Computed values

[SOGGA11] orthorhombic Cs3FH2 [Fmmm, No. 69]: volume = 44.0 Å³ per atom
[rVV10] L12 GePt3: volume = 16.2 Å³ per atom
[DFT (r2SCAN)] triclinic AlCu4Ga3O8 [P1, No. 1]: volume = 11.6 Å³ per atom
[rev-vdW-DF2] rhombohedral InSbSeTe2 [R3m, No. 160]: volume = 30.1 Å³ per atom
[PET-OMat-S (machine-learned potential)] HfPd [P4/nmm], -1.5% biaxial strain in the (110) plane: volume = 18.1 Å³ per atom
[PET-MAD-S 1.6 (machine-learned potential)] orthorhombic AuGe4 [Ccce, No. 68]: volume = 19.1 Å³ per atom
[DFT (r2SCAN)] tetragonal Ag2InSbSe4 [I-4m2, No. 119], +0.5% biaxial strain in the (001) plane: volume = 23.2 Å³ per atom
[MACE-MPA-0+D3(BJ) (machine-learned potential)] triclinic C19H15NO6S4 [P-1, No. 2], at 0.5 GPa: volume = 11.4 Å³ per atom [measured: C19H15NO6S4 (P-1) at ambient pressure: volume = 11.40 Å³/atom (300 K, diffraction)]
[DFT (r2SCAN)] tetragonal Bi2NiO6 [P42/mnm, No. 136], spins alternating (001) planes: volume = 12.6 Å³ per atom
[PET-OMAD-S (machine-learned potential)] In4SiS3 [P2/c]: volume = 21.5 Å³ per atom
[hybrid DFT (HSE06)] CuAuAl2Se4 [I-4]: volume = 23.0 Å³ per atom
[hybrid DFT (HSE06)] orthorhombic CaPdSn2 [Cmcm, No. 63]: volume = 24.7 Å³ per atom
[DFT-PBEsol] Co2Ni2AgAl5 [P2/m]: volume = 12.4 Å³ per atom
[vdW-DF-cx] orthorhombic Ge4PoSTe2 [Fmm2, No. 42]: volume = 26.8 Å³ per atom
[EAM (force field)] tetragonal Cu2NiTaTi [P4/nmm, No. 129], -2.4% biaxial strain in the (110) plane (remark: doubtful: it relaxed to a cell whose proportions differ from the given one's by over 8%): volume = 13.6 Å³ per atom
[DFT-PBEsol] orthorhombic Cu4La3Pd4 [Immm, No. 71], +0.5% uniaxial strain along [100]: volume = 18.8 Å³ per atom